{"formula": "potassium tantalum niobium oxide K2TaNbO6", "sg": "No. 123", "xc": "r2SCAN+rVV10", "V/N [Å^3/atom]": 12.8}
{"formula": "ordered Sn0.125Ge0.875", "sg": "No. 25", "xc": "PET-MAD-S 1.6 (machine-learned potential)", "V/N [Å^3/atom]": 24.5}
{"formula": "niobium tantalum carbide NbTaC", "sg": "No. 160", "xc": "RPBE", "V/N [Å^3/atom]": 14.4}
{"formula": "Mo-Co compound MoCo", "sg": "No. 166", "xc": "PET-OMat-S (machine-learned potential)", "V/N [Å^3/atom]": 13.3}
{"formula": "strontium hafnium titanium oxide Sr2HfTiO6", "sg": "No. 123", "case": "(110)-plane biaxial strain: +1.5%", "xc": "PBEsol", "V/N [Å^3/atom]": 13.1}
{"formula": "InAlSb2", "sg": "P-4m2", "xc": "MACE-MPA-0+D3(BJ) (machine-learned potential)", "V/N [Å^3/atom]": 31.6}
{"formula": "calcium strontium tin selenide CaSrSn2Se6", "sg": "No. 44", "xc": "SevenNet-l3i5 (machine-learned potential)", "V/N [Å^3/atom]": 28.3}
{"formula": "CuP2", "sg": "P21/c", "xc": "SevenNet-l3i5+D3(BJ) (machine-learned potential)", "V/N [Å^3/atom]": 15.3, "expt.": "volume 16.14 Å³/atom (diffraction)"}
{"formula": "ordered NbAs0.25P0.75", "sg": "No. 8", "case": "(001)-plane biaxial strain: +3%", "xc": "MACE-MPA-0 (machine-learned potential)", "V/N [Å^3/atom]": 16.6}
{"formula": "hafnium oxide HfO2", "sg": "No. 137", "xc": "SevenNet-l3i5+D3(BJ) (machine-learned potential)", "V/N [Å^3/atom]": 11.0, "expt.": "HfO2 (P21/c): volume 11.53 Å³/atom (diffraction)"}
{"formula": "Ta2Nb3As5", "sg": "C2/m", "case": "at 3 GPa", "xc": "PET-MAD-S 1.6 (machine-learned potential)", "V/N [Å^3/atom]": 18.4}
{"formula": "manganese telluride MnTe", "sg": "No. 194", "xc": "PBEsol", "remark": "not the ground state", "V/N [Å^3/atom]": 20.8, "expt.": "MnTe (Fm-3m): volume 26.73 Å³/atom (diffraction)"}
{"formula": "HfZr3C3N", "sg": "No. 160", "xc": "PET-OMat-S (machine-learned potential)", "V/N [Å^3/atom]": 12.7}
{"formula": "titanium zirconium tantalum silicide TiZr2Ta5Si4", "sg": "No. 35", "case": "-1% [010] uniaxial strain", "xc": "r2SCAN", "V/N [Å^3/atom]": 16.6}
{"formula": "cesium copper silver oxide Cs6CuAgO2", "sg": "No. 187", "case": "(0001)-plane biaxial strain: -0.5%", "xc": "r2SCAN", "V/N [Å^3/atom]": 39.8}
{"formula": "ordered Hg0.5Zn0.5S", "sg": "No. 186", "case": "+0.75% [1-100] uniaxial strain", "xc": "r2SCAN", "V/N [Å^3/atom]": 22.7}
{"formula": "sodium iodide NaI", "sg": "No. 225", "case": "-3% [111] uniaxial strain", "xc": "PBEsol", "V/N [Å^3/atom]": 32.4, "expt.": "unstrained NaI (Fm-3m): volume 33.90 Å³/atom (diffraction)"}
{"formula": "pyrite-type MgTe2", "sg": "No. 205", "case": "(111)-plane biaxial strain: -0.75%", "xc": "LDA", "V/N [Å^3/atom]": 27.7, "expt.": "unstrained MgTe2 (Pa-3): volume 28.89 Å³/atom (diffraction)"}
{"formula": "ZrTiV2O8", "sg": "C222", "case": "-0.5% uniaxial strain along [100]", "xc": "PBEsol", "V/N [Å^3/atom]": 11.7}
{"formula": "Ba2SrTi3O9", "sg": "P3m1", "xc": "RPBE", "V/N [Å^3/atom]": 13.6}
{"formula": "ordered Hf0.25Zr0.75O2", "sg": "No. 121", "case": "P = 3 GPa", "xc": "SevenNet-l3i5+D3(BJ) (machine-learned potential)", "V/N [Å^3/atom]": 11.2}
{"formula": "Fe-Pt-Ni compound Fe2PtNi5", "sg": "No. 65", "xc": "EAM (force field)", "V/N [Å^3/atom]": 11.3}
{"formula": "Mn-Ni compound MnNi3", "sg": "No. 123", "case": "+1.6% [001] uniaxial strain", "xc": "PBE", "V/N [Å^3/atom]": 11.2, "expt.": "unstrained MnNi3 (Pm-3m): volume 11.60 Å³/atom (diffraction)"}
{"formula": "Nb4Ge3C", "sg": "No. 215", "xc": "PET-MAD-S 1.6 (machine-learned potential)", "V/N [Å^3/atom]": 21.4}
{"formula": "YGa2", "sg": "P6/mmm", "xc": "PET-MAD-S 1.6 (machine-learned potential)", "V/N [Å^3/atom]": 20.7, "expt.": "volume 21.10 Å³/atom (diffraction)"}
{"formula": "Al3Ga3N4As2", "sg": "Amm2", "case": "at 20 GPa", "xc": "PET-OMAD-S (machine-learned potential)", "V/N [Å^3/atom]": 12.5}
{"formula": "Mo-Ru-Ir-Al compound MoRu2Ir2Al4", "sg": "No. 156", "case": "+1.5% [0001] uniaxial strain", "xc": "r2SCAN", "V/N [Å^3/atom]": 16.9}
{"formula": "lithium lead titanium oxide Li2PbTiO4", "sg": "No. 119", "xc": "PBEsol", "V/N [Å^3/atom]": 12.3}
{"formula": "indium gallium aluminum phosphide In4GaAl2P7", "sg": "No. 160", "case": "-3% [0001] uniaxial strain", "xc": "PBEsol", "V/N [Å^3/atom]": 22.8}
{"formula": "PbBi2Sb2Te7", "sg": "No. 156", "xc": "rev-vdW-DF2", "V/N [Å^3/atom]": 33.8}
{"formula": "beryllium zinc sulfide BeZnS2", "sg": "No. 160", "case": "(0001)-plane biaxial strain: +2%", "xc": "AM05", "V/N [Å^3/atom]": 17.4}
{"formula": "lutetium scandium indium nitride Lu2ScInN4", "sg": "No. 160", "xc": "PET-MAD-S 1.6+D3(BJ) (machine-learned potential)", "V/N [Å^3/atom]": 12.4}